DFT results

crystal  space group  system  method  remark  result  expt.
huntite-type ytterbium aluminum borate  -  -  r²SCAN  -  theoretical smallest direct band-gap energy E$_g$,dir 0.42 eV  -
TiFeCoSi  F-43m  -  r²SCAN  -  crystallographic density D$_x$ 6.83 g/cm^3; signed distance to the hull of all other phases (positive above) 37 meV atom⁻¹; atomisation energy per atom 5.25 eV per atom; density of states at the Fermi level 0.26 per eV per atom  -
Sc$_3$SeS$_2$  #71  -  r2SCAN+rVV10  -  elongation of the equilibrium crystal habit 1; flatness of the Wulff polyhedron 1.035; mean surface energy of the equilibrium morphology 0.70 J/m²; formation energy of a 5 nm nanoparticle -1.919 eV per atom; Wulff shape sphericity Ψ 0.81  -
BeZnSe$_2$  #122  -  B3LYP  -  formation energy -0.95 eV per atom  -
VZnBaF$_7$  #14  -  r2SCAN+rVV10  the magnetic order is undecided  net magnetization 0.20 μ_B/atom  -
Al$_{11}$Ag$_{12}$SbSe$_{12}$S$_{12}$  #1  -  r2SCANh  -  formation energy -0.80 eV per atom  -
copper germanium telluride (031)  #44  -  r²SCAN  -  γ$_{surf}$ 0.36 J/m²  -
Ag2MgSiSe3S  Pc  -  HSE  -  theoretical smallest direct band-gap energy E$_g$,dir 2.59 eV; theoretical band gap with SOC 2.41 eV  -
Rb2BaNb2O7  I4/mmm  -  r2SCAN+rVV10  -  formation energy -2.92 eV per atom  -
Ta$_2$Zn$_3$O$_8$  #15  -  HSE  -  theoretical smallest direct band-gap energy E$_g$,dir 5.46 eV  band gap = 4.5 eV (powder, UV-Vis diffuse reflectance)
Gd2S3-type Sc2O3  Pnma  no spin  r²SCAN  -  V/N 10.3 Å^3/atom  Sc2O3 (Ia-3): volume = 11.92 Å³/atom (diffraction)
GaFeMn  #62  -  r²SCAN  -  crystallographic density D$_x$ 7.57 g/cm^3; signed distance to the hull of all other phases (positive above) 13 meV atom⁻¹; atomisation energy per atom 3.74 eV per atom; density of states at the Fermi level 0.40 per eV per atom  -
InCd$_2$LiS$_4$  #31  -  HSE  -  theoretical bandgap 2.78 eV  -
Al$_3$Y$_2$Si  #25  -  r²SCAN  -  K$_0$ 74 GPa  -
silver aluminum telluride  #122  -  HSE06+D3  -  net magnetization 0.00 μ_B/atom  -
germanium disulfide  #15  -  G0W0 from r2SCAN (with r2SCAN's spin-orbit coupling added)  -  theoretical lowest direct energy gap at the G0W0 level including spin–orbit interaction 3.24 eV; smallest vertical gap minus band gap by single-shot GW including spin-orbit effects 0.00 eV  -
Mg2Ni3P  R-3m  (01-12) surface, no spin  r²SCAN  -  workfunction 3.92 eV  -
magnesium orthogermanate  #62  -  r²SCAN  -  formation energy -2.55 eV per atom  -
Ti24Mo8C24N  Pmm2  no spin  r²SCAN  -  crystallographic density D$_x$ 5.83 g/cm^3; atomisation energy per atom 6.84 eV per atom; density of states at the Fermi level 0.349 per eV per atom  -
VMg$_7$Li$_8$Rb$_8$O$_{16}$  #1  -  r²SCAN  -  net magnetization 0.00 μ_B/atom  -
ZnMg$_2$S$_3$  #9  -  G0W0 with spin-orbit coupling  -  theoretical bandgap 4.82 eV  -
AlPt$_6$Ge  #121  H in an interstitial position (H$_{i}$)  r²SCAN  -  binding energy of an extra hydrogen atom to the host lattice -0.52 eV; ΔV$_{rel}$(H_i) 5.0 Å^3; ΔM$_{tot}$ of the cell on adding one H atom 0.00 Bohr magnetons  -
Ba7SrTa32O88  P312  -  HSE  -  theoretical band gap with SOC 4.80 eV  -
Al$_6$Ge$_5$  #167  -  QSGW with the vertex  -  quasiparticle band gap from QSGW including vertex corrections 0.89 eV; E$_g$^dir (QSGW + vertex) 1.15 eV  -